Calculated properties

hexagonal close-packed Ru, +3% [11-20] uniaxial strain, lateral dimensions fixed
functional: hybrid DFT (HSE06)
calculated bandgap energy: 0.00 eV
measured: unstrained Ru (P63/mmc): band gap = 0 eV (a metal, no gap)

HfW3 in P4/mmm
functional: DFT (PBEsol)
volume: 16.5 Å³ per atom

GaIn3P3Sb in Cm
functional: DFT (r2SCAN)
volume: 26.5 Å³ per atom

wurtzite MgTe, at 3 GPa
functional: PET-MAD-S 1.6+D3(BJ) (machine-learned potential)
volume: 30.8 Å³ per atom
measured: MgTe (P63mc) at ambient pressure: volume = 32.42 Å³/atom (diffraction)

K2ZrTaO6 in Fm-3m
functional: MS2
volume: 13.7 Å³ per atom

VMn2 in I4/mmm
functional: optB88-vdW
frequency of the lowest Γ-point optical mode (negative values denote imaginary frequencies): 160.8 cm-1

AlS in P63/mmc, at 3 GPa
functional: optPBE-vdW
volume: 20.8 Å³ per atom

SrCa2AuN in P4/mmm
functional: DFT (r2SCAN)
formation enthalpy: -0.78 eV/atom